Computed values

With CHGNet 0.3.0 (machine-learned potential), we obtain for chalcopyrite CuInS2 in I-42d a volume of 21.7 Å³/atom. In the lab, it shows a volume of 21.04 Å³/atom (diffraction).

With SevenNet-0 (machine-learned potential), we obtain for HfTaTiRuO8 in P-1 a volume of 11.7 Å³/atom.